compound  space group  case  functional  result  measured
Sb4S3Se3  Pmc21  +3.6% uniaxial strain along [001]  PBE+D3(BJ)  calculated direct band gap 0.920 eV  Sb4S3Se3 (alloy, Pnma): band gap 1.33 eV (nanostructure, optical absorption)
orthorhombic LaCoInGa intermetallic  Cmmm  -  MACE-MPA-0 (machine-learned potential)  average volume per atom 22.0 Å³ per atom  -